Calculated properties

## Cs2ZnZr2F12·6H2O (P2_1/c, #14)
DFT (r2SCAN) results
volume: 12.2 Å3/atom

## NiRh3 (P4/mmm, #123)
DFT (r2SCAN) results
volume: 13.1 Å3/atom

## Ba3Ag3In2 (Cmcm, #63)
DFT (r2SCAN) results
volume: 32.1 Å3/atom

## Ni2PuO6 (Pnnm)
r2SCAN+U results
volume: 11.3 Å3/atom

## PaHg (P-6m2)
DFT (r2SCAN) results
volume: 24.1 Å3/atom

## TmNi4As2 (P42/mnm)
DFT (r2SCAN) results
volume: 13.6 Å3/atom

## CsBaTmCl6 (P-31c, #163)
r2SCAN+rVV10 results
volume: 36.9 Å3/atom

## MnFeAl12 (Amm2, #38)
DFT (r2SCAN) results
volume: 14.9 Å3/atom

## Sc3Fe2Sn4 (C2/m, #12)
DFT (r2SCAN) results
volume: 21.2 Å3/atom

## BaMgB2O5 (C2)
DFT (r2SCAN) results
volume: 13.1 Å3/atom

## IrV3O9 (C2/c, #15)
r2SCAN+U results
volume: 15.4 Å3/atom

## GdAl3C3 (P6_3/mmc, #194)
DFT (r2SCAN) results
volume: 12.7 Å3/atom

## Rb4Hg2O (C2/m)
DFT (r2SCAN) results
volume: 38.6 Å3/atom

## KSrScCl6 (P-31c, #163)
r2SCAN+rVV10 results
volume: 30.1 Å3/atom

## MnSeO3 (P21/c)
r2SCAN+U results
volume: 14.5 Å3/atom
experiment: volume = 14.76 Å³/atom (293 K, diffraction)

## Ru2ZnAl3 (P4/mmm, #123)
DFT (r2SCAN) results
volume: 13.7 Å3/atom